Relaxed structures from a DFT study of Cu on Ta's site in LiTaO3 (R3c)

They can include metastable forms and reference structures, such as a clean host or a free molecule. Learned potentials proposed many of the starting structures, and made any amorphous part.

A periodic cell (CuLi16O48Ta15, charge +1, atomic moments summing to 1 μB), relaxed in r2SCAN with forces of up to 0.28 eV/Å left:
80
Lattice="5.1374 -8.8982 0 -5.1374 -8.8982 0 -5.1374 -2.9661 -9.201" pbc="T T T"
Li -5.128 -11.898 -9.16
Li -7.655 -7.413 -9.195
Li -2.568 -7.386 -9.154
Li -0.006 -11.912 -9.139
Ta -5.133 -14.849 -8.492
Ta -2.563 -10.362 -8.492
Ta -5.111 -5.897 -8.49
Ta -7.744 -10.392 -8.441
O -1.631 -15.018 -7.554
O -1.584 -11.756 -7.588
O -4.489 -4.356 -7.581
O -4.222 -19.443 -7.466
O -4.118 -16.12 -7.487
O -6.788 -15.043 -7.541
O -4.523 -13.295 -7.517
O -6.732 -11.703 -7.461
O -4.208 -10.592 -7.516
O -1.923 -8.853 -7.519
O -7.042 -8.839 -7.519
O -4.12 -7.236 -7.521
Li -7.735 -13.389 -7.029
Li -2.625 -13.37 -6.991
Li -5.117 -8.881 -6.869
Li -0.006 -8.911 -6.832
Cu -0.147 -11.731 -6.445
Ta -2.51 -16.313 -6.21
Ta -5.136 -11.856 -6.193
Ta -2.559 -7.408 -6.197
O -3.013 -14.673 -5.258
O -0.716 -10.184 -5.322
O -3.539 -17.56 -5.197
O -6.209 -13.139 -5.206
O -3.449 -12.09 -5.237
O -5.753 -10.327 -5.217
O -3.549 -8.72 -5.214
O -6.017 -7.634 -5.23
O -0.919 -7.544 -5.227
O -3.21 -5.837 -5.235
O -0.535 -13.094 -5.101
O 0.62 -12.33 -4.854
Li -5.048 -14.874 -4.588
Li -2.539 -10.39 -4.638
Li -5.076 -6.065 -4.527
Li -2.47 -19.071 -4.436
Ta -0.042 -8.931 -3.951
Ta -5.096 -8.91 -3.872
Ta -2.64 -13.309 -3.82
Ta -2.52 -4.588 -3.819
O -2.03 -2.894 -3.051
O -1.634 -18.005 -2.942
O -1.527 -14.62 -2.944
O -4.233 -13.532 -2.917
O -1.885 -11.789 -2.941
O -4.121 -10.237 -2.913
O 1.003 -10.183 -2.948
O -1.651 -9.08 -2.915
O -4.482 -7.362 -2.921
O 0.625 -7.325 -2.95
O -1.573 -5.827 -2.86
O 0.989 -13.596 -2.82
Li -2.568 -16.32 -2.357
Li 0.033 -11.855 -2.328
Li -2.591 -7.47 -2.198
Li -0.045 -2.954 -2.223
Ta -0.001 -14.846 -1.552
Ta -2.543 -10.372 -1.587
Ta 2.552 -10.38 -1.598
Ta 0.021 -6.01 -1.524
O -0.613 -4.419 -0.653
O -0.922 -1.734 -0.693
O -1.004 -16.179 -0.628
O -0.647 -13.316 -0.597
O -3.546 -11.696 -0.623
O 1.567 -11.706 -0.632
O -0.906 -10.589 -0.62
O 1.923 -8.859 -0.618
O -3.187 -8.844 -0.606
O -0.976 -7.283 -0.557
O -3.488 -6.16 -0.581
O 1.689 -6.128 -0.62

A periodic cell (CuLi16O48Ta15, charge +1, atomic moments summing to 2.8 μB), relaxed in r2SCAN with forces of up to 0.30 eV/Å left:
80
Lattice="5.1374 -8.8982 0 -5.1374 -8.8982 0 -5.1374 -2.9661 -9.201" pbc="T T T"
Li -5.126 -11.919 -9.16
Li -7.664 -7.408 -9.188
Li -2.573 -7.392 -9.147
Ta -5.138 -14.848 -8.484
Ta -7.722 -10.381 -8.454
Ta -2.589 -10.382 -8.486
Ta -5.125 -5.88 -8.495
O -4.247 -19.336 -7.583
O -1.684 -11.768 -7.584
O -4.522 -4.312 -7.61
O -4.116 -16.105 -7.473
O -6.792 -15.034 -7.536
O -1.635 -15.002 -7.54
O -4.541 -13.279 -7.524
O -4.25 -10.587 -7.518
O -7.027 -8.828 -7.518
O -1.954 -8.848 -7.516
O -4.135 -7.207 -7.504
O -6.782 -11.707 -7.422
Li -7.749 -13.404 -7.036
Li -2.652 -13.37 -6.975
Li -5.116 -8.883 -6.867
Li -0.02 -8.864 -6.843
Cu -0.114 -11.631 -6.551
Ta -2.493 -16.31 -6.202
Ta -5.148 -11.863 -6.182
Ta -2.57 -7.409 -6.195
O -0.655 -10.215 -5.308
O -3.528 -17.552 -5.189
O -3.017 -14.671 -5.245
O -6.188 -13.149 -5.173
O -3.456 -12.101 -5.229
O -5.768 -10.326 -5.212
O -3.551 -8.721 -5.203
O -6.01 -7.619 -5.21
O -0.918 -7.55 -5.235
O -3.204 -5.837 -5.222
O -0.255 -13.003 -5.054
O 0.901 -12.359 -5.003
Li -5.067 -14.901 -4.597
Li -2.505 -10.412 -4.642
Li -2.473 -19.078 -4.433
Li -5.047 -6.093 -4.417
Ta -0.044 -8.944 -3.971
Ta -5.102 -8.924 -3.867
Ta -2.712 -13.343 -3.786
Ta -2.501 -4.6 -3.783
O -1.88 -11.819 -2.974
O 1.001 -10.222 -2.965
O -2.014 -2.912 -3.021
O -1.638 -18.008 -2.934
O -1.546 -14.613 -2.94
O -4.302 -13.52 -2.904
O -4.13 -10.254 -2.91
O -1.655 -9.103 -2.931
O -4.494 -7.38 -2.899
O 0.621 -7.324 -2.948
O 0.976 -13.605 -2.831
O -1.587 -5.869 -2.836
Li -2.574 -16.325 -2.331
Li 0.021 -11.883 -2.284
Li -2.602 -7.501 -2.203
Li -0.073 -2.945 -2.211
Ta -2.539 -10.38 -1.597
Ta 2.526 -10.37 -1.6
Ta 0.001 -14.848 -1.541
Ta 0.016 -6.031 -1.506
O 1.89 -8.839 -0.653
O -0.937 -1.728 -0.701
O -1.018 -16.178 -0.624
O -0.647 -13.315 -0.588
O -3.547 -11.697 -0.626
O 1.566 -11.704 -0.617
O -0.908 -10.597 -0.63
O -3.175 -8.847 -0.625
O -3.473 -6.142 -0.606
O 1.687 -6.108 -0.632
O -0.623 -4.429 -0.633
O -0.965 -7.314 -0.545
Li -0.007 -0.038 -0.039

A periodic cell (CuLi16O48Ta15, charge +3, atomic moments summing to 0.9 μB), relaxed in r2SCAN with forces of up to 0.48 eV/Å left:
80
Lattice="5.1374 -8.8982 0 -5.1374 -8.8982 0 -5.1374 -2.9661 -9.201" pbc="T T T"
Li -5.108 -11.91 -9.159
Li -2.607 -16.324 -9.146
Li -2.582 -7.396 -9.132
Ta -5.155 -14.846 -8.535
Ta -7.713 -10.389 -8.492
Ta -2.556 -10.396 -8.494
Ta -5.164 -5.93 -8.5
O -4.311 -19.321 -7.677
O -1.572 -11.845 -7.58
O -4.447 -4.322 -7.603
O -4.12 -16.075 -7.457
O -6.741 -15.097 -7.459
O -1.61 -14.98 -7.451
O -4.586 -13.325 -7.478
O -4.206 -10.64 -7.502
O -1.912 -8.928 -7.466
O -7.073 -8.829 -7.521
O -4.117 -7.229 -7.504
O -6.796 -11.687 -7.436
Li -2.686 -13.383 -6.968
Li -5.115 -17.691 -6.945
Li -5.137 -8.906 -6.877
Li -2.548 -4.521 -6.928
Cu 0.012 -11.815 -6.671
Ta -2.514 -16.339 -6.18
Ta -5.159 -11.834 -6.183
Ta -2.616 -7.472 -6.175
Li -5.147 -14.85 -5.586
O -3.583 -17.61 -5.196
O -3.126 -14.718 -5.236
O -6.23 -13.173 -5.233
O -3.494 -12.129 -5.205
O 1.324 -11.963 -5.175
O -0.59 -10.719 -5.185
O -5.812 -10.335 -5.207
O -3.585 -8.789 -5.208
O -0.913 -7.733 -5.243
O -6.035 -7.626 -5.198
O -3.2 -5.905 -5.2
O -0.014 -11.916 -4.544
Li -2.623 -10.44 -4.513
Li 2.561 -10.324 -4.505
Li -5.036 -6.101 -4.422
Ta -5.15 -8.934 -3.861
Ta -2.824 -13.382 -3.765
Ta 0.075 -8.744 -3.809
Ta -2.483 -4.603 -3.809
O -1.56 -14.605 -2.996
O -1.609 -9.151 -2.977
O -1.987 -2.953 -2.966
O -1.654 -18.032 -2.906
O 0.929 -13.597 -2.945
O -1.98 -11.855 -2.948
O -4.136 -10.238 -2.9
O 1.003 -10.172 -2.912
O -4.522 -7.384 -2.913
O -4.346 -13.482 -2.77
O 0.725 -7.327 -2.811
O -1.593 -5.866 -2.797
Li -2.466 -16.314 -2.267
Li -0.015 -11.87 -2.325
Li -2.625 -7.514 -2.276
Li -0.092 -2.875 -2.241
Ta -0.006 -14.815 -1.592
Ta -2.548 -10.396 -1.602
Ta 2.528 -10.416 -1.598
Ta -0.025 -5.959 -1.447
O -1.062 -16.154 -0.683
O -3.168 -8.829 -0.672
O -0.924 -1.75 -0.672
O -0.682 -13.314 -0.613
O -3.554 -11.675 -0.562
O 1.556 -11.744 -0.62
O -0.909 -10.594 -0.631
O 1.928 -8.898 -0.567
O -3.507 -6.124 -0.616
O -0.971 -7.311 -0.544
O 1.637 -6.124 -0.531
O -0.686 -4.427 -0.522
Li -5.13 -8.907 -0.218

A periodic cell (CuLi16O48Ta15, charge +3, atomic moments summing to 2.8 μB), relaxed in r2SCAN with forces of up to 0.40 eV/Å left:
80
Lattice="5.1374 -8.8982 0 -5.1374 -8.8982 0 -5.1374 -2.9661 -9.201" pbc="T T T"
Li -5.124 -11.917 -9.167
Li -2.599 -16.322 -9.143
Li -2.573 -7.413 -9.142
Ta -5.158 -14.857 -8.522
Ta -7.71 -10.399 -8.507
Ta -2.572 -10.401 -8.493
Ta -5.143 -5.928 -8.485
O -4.311 -19.304 -7.683
O -1.637 -11.818 -7.567
O -6.746 -15.103 -7.458
O -1.616 -15.011 -7.46
O -4.593 -13.326 -7.473
O -4.237 -10.63 -7.51
O -1.918 -8.926 -7.466
O -7.083 -8.841 -7.517
O -4.123 -7.262 -7.503
O -4.405 -4.428 -7.519
O -4.132 -16.089 -7.446
O -6.803 -11.691 -7.44
Li -2.692 -13.395 -6.976
Li -5.128 -17.698 -6.922
Li -7.653 -13.438 -6.936
Li -5.148 -8.915 -6.878
Cu 0.032 -11.81 -6.85
Ta -2.515 -16.339 -6.187
Ta -5.166 -11.833 -6.19
Ta -2.623 -7.481 -6.184
Li -5.154 -14.847 -5.586
O -3.592 -17.621 -5.185
O -3.123 -14.716 -5.24
O -6.247 -13.165 -5.236
O -3.501 -12.132 -5.205
O -0.554 -10.733 -5.177
O -5.81 -10.333 -5.204
O -3.577 -8.797 -5.2
O -0.914 -7.733 -5.238
O -6.038 -7.638 -5.199
O -3.194 -5.91 -5.195
O 1.318 -11.959 -5.145
Li -2.529 -19.176 -4.475
O 0.142 -11.7 -4.465
Li -2.613 -10.453 -4.497
Li -5.035 -6.106 -4.423
Ta -5.14 -8.936 -3.864
Ta -2.842 -13.391 -3.761
Ta 0.063 -8.701 -3.79
Ta -2.477 -4.612 -3.8
O -1.565 -14.603 -2.999
O 0.921 -13.6 -2.957
O -1.974 -11.856 -2.966
O -1.605 -9.147 -2.956
O -2 -2.952 -2.954
O -1.636 -18.037 -2.89
O -4.138 -10.239 -2.892
O 1.003 -10.143 -2.887
O -4.523 -7.39 -2.906
O -4.366 -13.482 -2.777
O 0.73 -7.295 -2.818
O -1.596 -5.879 -2.796
Li -2.468 -16.312 -2.263
Li -0.026 -11.887 -2.266
Li -2.625 -7.514 -2.258
Li -0.084 -2.881 -2.222
Ta -0.001 -14.816 -1.592
Ta -2.559 -10.422 -1.596
Ta 2.532 -10.408 -1.576
Ta -0.028 -5.943 -1.452
O -1.068 -16.139 -0.684
O -3.183 -8.855 -0.659
O -0.674 -13.305 -0.621
O -3.564 -11.715 -0.598
O 1.555 -11.743 -0.609
O -0.915 -10.608 -0.624
O 1.911 -8.884 -0.592
O -0.983 -7.313 -0.551
O -3.495 -6.127 -0.635
O -0.924 -1.736 -0.64
Li -5.148 -8.886 -0.45
O 1.63 -6.117 -0.54
O -0.695 -4.425 -0.525

A periodic cell (CuLi16O48Ta15, charge +4, atomic moments summing to 1.8 μB), relaxed in r2SCAN with forces of up to 0.28 eV/Å left:
80
Lattice="5.1374 -8.8982 0 -5.1374 -8.8982 0 -5.1374 -2.9661 -9.201" pbc="T T T"
Li -2.674 -16.288 -9.102
Li -7.66 -16.15 -9.104
Li -4.951 -11.94 -9.1
Ta -7.376 -10.345 -8.684
Ta -2.607 -10.165 -8.6
Ta -5.25 -6.043 -8.616
Ta -5.135 -14.783 -8.402
O -0.091 -11.888 -7.751
O -1.449 -11.91 -7.64
O -4.63 -4.21 -7.565
O -1.663 -15.043 -7.52
O -6.697 -11.634 -7.455
O -4.095 -10.598 -7.483
O -7.084 -8.863 -7.482
O -1.905 -8.794 -7.489
O -4.127 -7.11 -7.484
O -4.147 -16.108 -7.429
O -6.779 -14.952 -7.441
O -4.455 -13.262 -7.449
Li -2.508 -13.41 -6.771
Li -5.091 -8.86 -6.795
Li -2.632 -4.282 -6.82
Li -0.089 -8.734 -6.709
Ta -2.541 -16.324 -6.174
Ta -2.582 -7.33 -6.155
Ta -5.09 -11.827 -6.15
O -0.647 -10.175 -5.257
O -3.582 -17.614 -5.189
O -3.097 -14.724 -5.175
O -0.97 -13.168 -5.158
O -3.454 -12.031 -5.151
O -5.732 -10.286 -5.197
O -3.558 -8.673 -5.198
O -6.038 -7.585 -5.198
O -0.918 -7.585 -5.171
O -3.402 -3.216 -5.223
O -6.114 -13.126 -5.138
Cu 0.051 -11.758 -5.138
O -3.209 -5.839 -5.135
Li -5.079 -14.793 -4.922
Li -7.625 -10.302 -4.529
Li -2.62 -10.303 -4.543
Li -5.107 -5.935 -4.531
Ta -5.128 -8.846 -3.896
Ta -2.53 -13.296 -3.821
Ta 0.023 -8.807 -3.811
Ta -2.515 -4.446 -3.802
O -1.604 -17.998 -2.882
O -4.229 -13.422 -2.865
O -1.872 -11.754 -2.877
O 0.997 -10.205 -2.915
O -1.599 -9.04 -2.853
O 0.762 -7.285 -2.891
O -1.911 -2.888 -2.888
O -1.558 -14.599 -2.824
O 0.966 -13.503 -2.834
O -4.089 -10.096 -2.84
O -4.531 -7.329 -2.845
O -1.554 -5.818 -2.838
Li -2.629 -7.423 -2.549
Li -2.45 -16.312 -2.372
Li -5.133 -11.682 -2.412
Li 0.021 -11.83 -2.09
Ta 0.079 -5.842 -1.744
Ta 2.537 -10.36 -1.559
Ta 0.031 -14.752 -1.516
Ta -2.514 -10.356 -1.528
Li -5.096 -8.859 -0.94
O -0.966 -16.112 -0.562
O -0.624 -13.24 -0.552
O 1.56 -11.656 -0.565
O -3.578 -11.626 -0.563
O -0.888 -10.537 -0.552
O 1.993 -8.785 -0.601
O -0.762 -7.281 -0.574
O 1.67 -5.987 -0.576
O -0.708 -4.451 -0.582
O -0.913 -1.69 -0.639
O -3.163 -8.793 -0.542
O -3.491 -6.155 -0.481

A periodic cell (CuLi16O48Ta15, charge -3, atomic moments summing to 1 μB), relaxed in r2SCAN with forces of up to 0.62 eV/Å left:
80
Lattice="5.1374 -8.8982 0 -5.1374 -8.8982 0 -5.1374 -2.9661 -9.201" pbc="T T T"
Li -5.126 -11.832 -9.182
Li -2.564 -7.483 -9.178
Li -7.631 -7.44 -9.186
Li 0.044 -11.938 -8.866
Ta -5.113 -14.849 -8.466
Ta -5.086 -5.965 -8.473
Ta -7.716 -10.409 -8.443
Ta -2.514 -10.431 -8.443
O -4.368 -4.509 -7.634
O -4.156 -19.515 -7.483
O -4.119 -16.179 -7.501
O -1.617 -15.067 -7.505
O -6.758 -15.038 -7.506
O -4.444 -13.328 -7.5
O -6.656 -11.723 -7.509
O -1.543 -11.722 -7.525
O -4.188 -10.604 -7.499
O -7.026 -8.868 -7.503
O -1.886 -8.859 -7.514
O -4.101 -7.321 -7.516
Li -5.105 -8.922 -6.894
Li -2.347 -13.333 -6.798
Li -0.02 -9.105 -6.771
Li -2.66 -4.359 -6.786
Ta -2.558 -16.327 -6.18
Ta -5.102 -11.903 -6.173
Cu 0.033 -11.88 -6.165
Ta -2.519 -7.428 -6.169
O -3.526 -17.649 -5.194
O -3.194 -14.806 -5.214
O -6.084 -13.215 -5.205
O -1.015 -13.232 -5.184
O -3.474 -12.057 -5.185
O -5.755 -10.351 -5.211
O -0.708 -10.18 -5.161
O -3.539 -8.749 -5.199
O -6.034 -7.631 -5.201
O -0.9 -7.555 -5.188
O -3.206 -5.919 -5.212
O -3.409 -3.226 -5.18
Li -5.106 -5.89 -4.671
Li -2.603 -1.529 -4.662
Li -2.515 -10.405 -4.613
Li 0.043 -5.934 -4.46
Ta -2.441 -13.344 -3.922
Ta -0.03 -8.994 -3.917
Ta -5.118 -8.912 -3.881
Ta -2.597 -4.393 -3.92
O -1.615 -18 -2.895
O -1.543 -14.703 -2.873
O -4.161 -13.576 -2.936
O 0.946 -13.572 -2.878
O -1.876 -11.812 -2.895
O -4.116 -10.233 -2.905
O 1.029 -10.246 -2.887
O -4.454 -7.395 -2.898
O 0.669 -7.374 -2.933
O -1.544 -5.773 -2.935
O -1.874 -2.929 -2.885
O -1.633 -9.08 -2.826
Li 0.034 -11.873 -2.281
Li -2.493 -7.38 -2.225
Li 2.53 -7.408 -2.23
Li 0.054 -3.048 -2.234
Ta 0.02 -14.866 -1.573
Ta -2.552 -10.392 -1.571
Ta 2.609 -10.403 -1.577
Ta 0.034 -5.963 -1.639
O -3.538 -11.771 -0.667
O -0.619 -4.426 -0.66
O -0.963 -16.178 -0.594
O -0.615 -13.322 -0.6
O 1.593 -11.723 -0.603
O -0.902 -10.603 -0.586
O -3.203 -8.885 -0.58
O 1.946 -8.872 -0.611
O -0.992 -7.263 -0.624
O -3.469 -6.154 -0.597
O 1.671 -6.178 -0.624
O -0.903 -1.708 -0.599

A periodic cell (CuLi16O48Ta15, charge -4), relaxed in r2SCAN with forces of up to 0.13 eV/Å left:
80
Lattice="5.1374 -8.8982 0 -5.1374 -8.8982 0 -5.1374 -2.9661 -9.201" pbc="T T T"
Li -5.154 -11.795 -9.189
Li -7.646 -7.408 -9.184
Li -0.002 -11.852 -8.752
Ta -5.136 -14.819 -8.478
Ta -7.728 -10.357 -8.465
Ta -2.561 -10.385 -8.463
Ta -5.112 -5.903 -8.467
O -4.192 -19.39 -7.595
O -1.639 -11.714 -7.611
O -4.423 -4.457 -7.59
O -4.143 -16.147 -7.51
O -6.775 -15.006 -7.508
O -1.648 -15.036 -7.5
O -4.473 -13.29 -7.517
O -6.688 -11.687 -7.502
O -4.236 -10.558 -7.514
O -7.032 -8.82 -7.518
O -1.917 -8.821 -7.509
O -4.129 -7.271 -7.508
Li -5.135 -8.883 -6.908
Li -2.329 -13.266 -6.779
Li -0.062 -9.099 -6.782
Li -2.727 -4.247 -6.765
Ta -2.596 -16.29 -6.181
Ta -5.126 -11.883 -6.181
Ta -2.54 -7.383 -6.177
Cu 0.001 -11.827 -6.042
O -3.545 -17.641 -5.209
O -3.27 -14.813 -5.2
O -1.107 -13.315 -5.191
O -6.076 -13.202 -5.203
O -3.491 -12.03 -5.2
O -5.769 -10.323 -5.209
O -0.727 -10.168 -5.168
O -3.559 -8.714 -5.201
O -6.063 -7.605 -5.206
O -0.919 -7.543 -5.199
O -3.226 -5.884 -5.21
O -3.318 -3.178 -5.175
Li -5.117 -5.863 -4.793
Li -2.532 -10.382 -4.607
Li 2.543 -10.391 -4.632
Li 0.004 -5.912 -4.453
Ta -2.476 -13.332 -3.919
Ta -0.032 -8.963 -3.919
Ta -5.135 -8.881 -3.889
Ta -2.61 -4.355 -3.909
O -1.634 -17.975 -2.905
O -4.227 -13.548 -2.944
O 0.905 -13.519 -2.893
O -1.902 -11.784 -2.904
O -4.141 -10.206 -2.91
O 1.019 -10.242 -2.905
O -4.476 -7.37 -2.899
O 0.655 -7.35 -2.934
O -1.556 -5.775 -2.942
O -1.875 -2.907 -2.851
O -1.589 -14.675 -2.839
O -1.652 -9.064 -2.844
Li 0.005 -11.847 -2.297
Li 2.498 -7.371 -2.214
Li -2.505 -7.347 -2.213
Li 0.033 -3.02 -2.227
Ta 0 -5.918 -1.655
Ta 0.002 -14.834 -1.588
Ta -2.574 -10.354 -1.578
Ta 2.585 -10.361 -1.574
O -3.559 -11.726 -0.653
O 1.893 -8.829 -0.654
O -1.009 -7.244 -0.654
O -0.988 -16.128 -0.6
O -0.634 -13.284 -0.602
O 1.577 -11.687 -0.596
O -0.92 -10.573 -0.596
O -3.216 -8.853 -0.595
O -3.463 -6.095 -0.649
O 1.647 -6.133 -0.646
O -0.637 -4.389 -0.645
O -0.929 -1.665 -0.59
Li 2.542 -4.481 0

A periodic cell (CuLi16O48Ta15, charge -2, atomic moments summing to 1.9 μB), relaxed in r2SCAN with forces of up to 0.24 eV/Å left:
80
Lattice="5.1374 -8.8982 0 -5.1374 -8.8982 0 -5.1374 -2.9661 -9.201" pbc="T T T"
Li -5.147 -11.824 -9.184
Li -7.658 -7.42 -9.185
Li -2.592 -7.446 -9.187
Li 0 -11.865 -8.949
Ta -5.138 -14.832 -8.478
Ta -7.728 -10.384 -8.471
Ta -2.552 -10.402 -8.467
Ta -5.125 -5.905 -8.465
O -4.197 -19.486 -7.524
O -4.153 -16.167 -7.511
O -6.781 -15.014 -7.51
O -1.653 -15.044 -7.527
O -4.467 -13.309 -7.517
O -6.691 -11.706 -7.527
O -1.569 -11.689 -7.523
O -4.221 -10.582 -7.519
O -7.049 -8.843 -7.524
O -1.923 -8.838 -7.534
O -4.133 -7.265 -7.518
O -4.502 -4.414 -7.515
Li -5.135 -8.897 -6.891
Li -2.433 -13.31 -6.817
Li -0.027 -9.017 -6.822
Li -2.667 -4.352 -6.816
Ta -2.577 -16.313 -6.186
Ta -5.132 -11.876 -6.189
Cu 0.005 -11.862 -6.234
Ta -2.563 -7.409 -6.186
O -3.545 -17.635 -5.208
O -3.224 -14.792 -5.225
O -6.127 -13.193 -5.224
O -1.032 -13.194 -5.219
O -3.507 -12.05 -5.202
O -5.787 -10.334 -5.224
O -0.632 -10.318 -5.212
O -3.565 -8.746 -5.223
O -6.057 -7.613 -5.219
O -0.922 -7.615 -5.222
O -3.219 -5.908 -5.207
O -3.468 -3.191 -5.212
Li -0.002 -14.769 -4.646
Li -2.518 -10.405 -4.636
Li 2.526 -10.412 -4.64
Li -0.001 -5.931 -4.492
Ta -2.486 -13.335 -3.935
Ta -0.023 -8.975 -3.932
Ta -5.138 -8.9 -3.886
Ta -2.619 -4.386 -3.93
O -1.639 -17.984 -2.91
O -1.559 -14.689 -2.915
O -4.193 -13.565 -2.941
O 0.922 -13.55 -2.898
O -1.924 -11.819 -2.895
O -4.15 -10.226 -2.91
O 1.01 -10.226 -2.9
O -1.661 -9.103 -2.914
O -4.473 -7.38 -2.915
O 0.631 -7.384 -2.938
O -1.565 -5.749 -2.941
O -1.902 -2.907 -2.912
Li 0.002 -11.863 -2.29
Li -2.525 -7.38 -2.267
Li 2.523 -7.398 -2.256
Li 0.017 -3.016 -2.258
Ta -0.004 -14.844 -1.587
Ta -2.571 -10.371 -1.585
Ta 2.58 -10.382 -1.584
Ta 0.003 -5.932 -1.634
O -0.992 -16.158 -0.614
O -0.645 -13.304 -0.616
O -3.56 -11.702 -0.61
O 1.575 -11.708 -0.615
O -0.922 -10.58 -0.611
O -3.222 -8.856 -0.613
O 1.922 -8.859 -0.616
O -1.019 -7.247 -0.641
O 1.647 -6.158 -0.636
O -3.494 -6.127 -0.612
O -0.625 -4.393 -0.635
O -0.922 -1.678 -0.606

A periodic cell (CuLi16O48Ta15, charge +2, atomic moments summing to 1.9 μB), relaxed in r2SCAN with forces of up to 0.50 eV/Å left:
80
Lattice="5.1374 -8.8982 0 -5.1374 -8.8982 0 -5.1374 -2.9661 -9.201" pbc="T T T"
Li -2.57 -16.315 -9.157
Li -5.129 -11.895 -9.177
Li -2.591 -7.436 -9.145
Ta -5.159 -14.851 -8.528
Ta -7.728 -10.387 -8.494
Ta -2.558 -10.428 -8.475
Ta -5.127 -5.906 -8.473
O -4.302 -19.311 -7.668
O -6.743 -15.089 -7.452
O -1.621 -15.007 -7.481
O -4.58 -13.328 -7.477
O -1.619 -11.799 -7.542
O -6.791 -11.691 -7.452
O -4.238 -10.626 -7.513
O -1.925 -8.91 -7.494
O -7.071 -8.835 -7.521
O -4.122 -7.266 -7.507
O -4.433 -4.408 -7.53
O -4.137 -16.085 -7.445
Li -2.664 -13.377 -6.992
Li -5.132 -17.707 -6.927
Li -5.141 -8.907 -6.907
Li -2.56 -4.518 -6.919
Cu 0.05 -11.778 -6.688
Ta -2.505 -16.336 -6.192
Ta -5.163 -11.828 -6.193
Ta -2.623 -7.484 -6.187
Li -5.153 -14.863 -5.561
O -3.11 -14.705 -5.253
O -0.918 -7.762 -5.254
O -3.569 -17.591 -5.182
O -6.234 -13.166 -5.24
O -3.5 -12.117 -5.207
O -5.823 -10.338 -5.204
O -3.58 -8.802 -5.204
O -6.027 -7.626 -5.201
O -3.193 -5.917 -5.199
O 1.385 -11.927 -5.129
O -0.55 -10.629 -5.113
O 0.01 -11.88 -4.58
Li -2.584 -10.447 -4.519
Li 2.549 -10.32 -4.495
Li -5.023 -6.098 -4.418
Ta -5.149 -8.939 -3.865
Ta -2.824 -13.382 -3.776
Ta 0.06 -8.766 -3.807
Ta -2.489 -4.58 -3.812
O -1.567 -14.604 -2.996
O 0.919 -13.603 -2.957
O -1.977 -11.852 -2.961
O -1.647 -18.03 -2.896
O -4.143 -10.241 -2.896
O 1.011 -10.177 -2.898
O -1.615 -9.138 -2.94
O -4.522 -7.391 -2.911
O -1.971 -2.959 -2.931
O -4.352 -13.49 -2.8
O 0.711 -7.33 -2.834
O -1.6 -5.858 -2.82
Li -0.015 -11.876 -2.351
Li -2.611 -7.493 -2.251
Li -2.504 -16.311 -2.238
Li -0.082 -2.9 -2.189
Ta -0.005 -14.82 -1.59
Ta -2.56 -10.411 -1.597
Ta 2.534 -10.409 -1.58
Ta -0.029 -5.955 -1.457
O -1.061 -16.154 -0.68
O -3.193 -8.85 -0.651
O -0.678 -13.315 -0.614
O -3.558 -11.714 -0.601
O 1.558 -11.74 -0.606
O -0.92 -10.599 -0.621
O 1.91 -8.887 -0.594
O -0.992 -7.312 -0.567
O -3.497 -6.122 -0.641
O 1.63 -6.13 -0.564
O -0.918 -1.731 -0.645
O -0.681 -4.428 -0.546
Li -5.147 -8.901 -0.281

A periodic cell (CuLi16O48Ta15, charge +2), relaxed in r2SCAN with forces of up to 0.47 eV/Å left:
80
Lattice="5.1374 -8.8982 0 -5.1374 -8.8982 0 -5.1374 -2.9661 -9.201" pbc="T T T"
Li -2.573 -16.322 -9.166
Li -5.136 -11.891 -9.161
Li -2.577 -7.416 -9.154
Ta -5.151 -14.851 -8.539
Ta -7.772 -10.363 -8.46
Ta -2.537 -10.41 -8.494
Ta -5.15 -5.932 -8.495
O -4.257 -19.264 -7.632
O -1.532 -11.826 -7.602
O -4.457 -4.371 -7.57
O -6.742 -15.093 -7.465
O -1.617 -14.988 -7.473
O -4.573 -13.332 -7.481
O -4.193 -10.637 -7.505
O -1.911 -8.919 -7.486
O -7.043 -8.804 -7.528
O -4.119 -7.263 -7.516
O -4.129 -16.076 -7.446
O -6.771 -11.682 -7.45
Li -7.688 -13.408 -6.961
Li -2.667 -13.372 -6.981
Li -5.118 -17.712 -6.932
Li -5.135 -8.912 -6.905
Cu -0.023 -11.877 -6.608
Ta -2.508 -16.343 -6.187
Ta -5.17 -11.831 -6.204
Ta -2.621 -7.482 -6.192
Li -5.138 -14.858 -5.591
O -0.916 -7.744 -5.259
O -3.575 -17.602 -5.189
O -3.106 -14.712 -5.246
O -6.233 -13.175 -5.25
O -3.493 -12.125 -5.214
O 1.227 -12.011 -5.198
O -5.81 -10.336 -5.208
O -3.578 -8.797 -5.211
O -6.029 -7.623 -5.198
O -3.201 -5.917 -5.211
O -0.635 -10.672 -5.109
Li -2.619 -10.451 -4.511
Li 2.531 -10.345 -4.537
O -0.052 -11.876 -4.435
Li -5.037 -6.097 -4.418
Ta -5.148 -8.934 -3.864
Ta -2.809 -13.37 -3.776
Ta 0.048 -8.765 -3.818
Ta -2.489 -4.605 -3.828
O -1.555 -14.6 -2.999
O 0.931 -13.606 -2.959
O -2.006 -2.945 -2.989
O -1.648 -18.026 -2.902
O -1.993 -11.844 -2.928
O -4.139 -10.239 -2.898
O 1.006 -10.151 -2.897
O -1.622 -9.121 -2.936
O -4.512 -7.384 -2.925
O -4.336 -13.485 -2.793
O 0.716 -7.329 -2.839
O -1.583 -5.853 -2.823
Li -2.485 -16.303 -2.263
Li -0.012 -11.866 -2.344
Li -2.616 -7.477 -2.217
Li -0.089 -2.899 -2.224
Ta 0.014 -14.823 -1.593
Ta -2.562 -10.381 -1.584
Ta 2.536 -10.406 -1.597
Ta -0.017 -5.979 -1.456
O -1.043 -16.158 -0.684
O -3.467 -6.114 -0.676
O -0.92 -1.756 -0.673
O -0.669 -13.32 -0.614
O -3.552 -11.685 -0.567
O 1.56 -11.742 -0.623
O -0.918 -10.591 -0.618
O 1.928 -8.896 -0.573
O -3.198 -8.835 -0.637
O -0.974 -7.308 -0.57
O 1.655 -6.136 -0.555
O -0.67 -4.428 -0.55
Li -5.145 -8.914 -0.09
